Calculated properties

DFT-PBE predicts that 4H-silicon carbide in P63mc ((11-20) biaxial strain, ε = +1%) has an atomic volume of 11 Å³/atom. In experiments on unstrained SiC (24-layer polytype, R3m), the volume is 10.37 Å³/atom (diffraction).
PET-OMat-S (machine-learned potential) gives NiCo2B in Pnma (+1.5% biaxial strain in the (001) plane) an atomic volume of 9 Å³/atom.